compound	symmetry	system	experiment	theory	remark	computed electronic band gap [eV]
FeRu	P4/nmm	(001)-plane biaxial strain: +3%, cell clamped out of plane	-	DFT-PBEsol	-	0.00
Pb2ZrSnO6	Pmm2	uniaxial ε_[100] = +1.5%, ε_⊥ = 0	-	HSE06@PBE	doubtful: the k-points may have missed a band edge, or a crossing of bands	3.88
SnPbGe2	R3m	-	-	SCAN	-	0.00
Sb4Se3S3	Pmn21	-1.6% equibiaxial strain in (010)	Sb4Se3S3 (alloy, Pnma): band gap 1.33 eV (nanostructure, optical absorption)	PBE0@PBE	doubtful: the k-points may have missed a band edge, or a crossing of bands	1.94
Cs2LiGaH4F2	C2/m	ε_[001] = -1%, uniaxial	-	HSE06@PBE	-	3.56
BaPbHf2O6	P4/mmm	-	-	HSEsol	-	4.56
YSc2InN4	P2/m	+2.4% biaxial strain in the (001) plane	-	DFT-HSE06	-	1.81
TiNbO4	I-4m2	-	-	HSEsol	-	0.00